Within optB86b-vdW, AgAuCl4 (space group C2/c) is found to have a volume per atom of 24.9 Å3/atom. Measurements on AgAuCl4 (C2/c) find a volume of 24.88 Å³/atom (diffraction).